According to DFT (r2SCAN), L21 MnCu$_2$Al has a density of states N(E) averaged over approximately E$_F$ ± 0.4 eV of 0.320 states/eV per atom, a spin polarization around the Fermi energy of -12.74 % and a largest single-site spin moment (m$_{max}$) of 3.830 μ_B. In the lab, MnCu2Al (Fm-3m) shows an ordered moment of 3.7 μB (for Mn, 77 K, neutron diffraction).
At the SCAN+rVV10 level, the point defect $\mathrm{Bi_{Ti}}$ in C11b Ti$_2$Pd (Bi doping level: 25%) shows a density of states N(E) averaged over approximately E$_F$ ± 0.4 eV of 0.887 states/eV per atom.